When Na2S (Fm-3m) is measured, the volume is 23.39 Å³/atom (diffraction). When Na2S (space group Pnma) is calculated with BEEF-vdW, the volume per atom is 21.7 Å^3/atom.
When α-Ti3AlC2 is calculated with r²SCAN+SOC, the volume per atom is 12.7 Å^3/atom.
We ran PBEsol on CaScCu2Pb2 (space group P-3m1) (+1.5% biaxial strain in the (0001) plane) and found that its volume per atom is 21.7 Å^3/atom.
When RbLaSSe (space group R3m) is calculated with HSE06, the volume per atom is 32.4 Å^3/atom.